compound	space group	system	method	remark	calculated band gap [eV]	measured
tetragonal AuNi₂Si	I4/mcm	-	HSE06	-	0.00	-
monoclinic Zr₂TiPtSi₄	Pm	on the lattice of Zr2TiNiSi4	HSE06	-	0.00	-
orthorhombic AgSn₂Te₃	Immm	+1% uniaxial strain along [010]	HSE06	-	0.00	-
orthorhombic CsZnI₃	Cmc2₁	at 6 GPa	r²SCAN+D3(BJ)-ATM	-	3.08	-
rhombohedral CsKNaAu₃Bi₂	R3m	-	r²SCAN+SOC	-	0.26	-
tetragonal Cs₂BaPtO₄	I-4m2	-	HSE03	doubtful	0.26	-
Ba2BiTaO6	C2/m	+2% uniaxial strain along [001]	optB86b-vdW	-	2.41	Ba2BiTaO6 (R-3): band gap = 3.2 eV (film, 40 nm, optical absorption)
cubic CaYCuGa	F-43m	-	HSE06	-	0.00	-
h-BN-type magnesia	-	at 4 GPa	HSE06	-	5.23	MgO (rock-salt, Fm-3m) at ambient pressure: band gap = 8.0 eV (approximate value)
tetragonal B₂PAs	P-4m2	at 8 GPa	GFN1-xTB (tight binding)	-	1.51	-
monoclinic Sr₂ZnAsSb	P2₁/m	-	DD-PBE0	-	0.95	-
BaSnTe2	R-3m	-	GW (G0W0 from r²SCAN)	-	1.88	-